Simulation summary

formula  symmetry  theory  mean atomic volume [Å3/atom]  experimental value
HfZrO4 (HZO)  Pmmn  PET-OMAD-S (machine-learned potential)  11.0  -
Si6CSnGe4  Cm  GFN1-xTB (tight binding)  21.1  -
Zn2SnGeO6  Ima2  MACE-MPA-0 (machine-learned potential)  16.5  -
IrPd2NiGe2  P-4m2  DFT (PBEsol)  14.3  -
Th2SiGe  Pmc21  r2SCAN meta-GGA  25.1  -
B1 lead telluride  -  DFT (PBE)  35.3  volume 33.90 Å³/atom (diffraction)
TiGeSi  C2/c  PET-OMAD-S (machine-learned potential)  14.6  -
W3MoS4TeSe3  Pm  r2SCAN+D3(BJ)  19.8  -
InGa2AlP4  Amm2  PET-MAD-S 1.6 (machine-learned potential)  21.6  -
In2NP  R3m  DFT-LDA  19.6  -
W3PdGe2Si3  Fmm2  DFT (PBE)  14.8  -
δ′-NbN  P63/mmc  DFT (PBEsol)  10.4  volume 10.55 Å³/atom (diffraction)
FeB-type hafnium monosilicide  -  PET-OMat-S (machine-learned potential)  17.2  volume 16.97 Å³/atom (diffraction)
zinc blende titanium carbide  -  SevenNet-l3i5 (machine-learned potential)  13.2  TiC (Fm-3m): volume 10.13 Å³/atom (diffraction)
CoNiBr4  C2/m  DFT-LDA  21.2  -
ZrTi3Si4  Pmmm  DFT (PBEsol)  15.0  -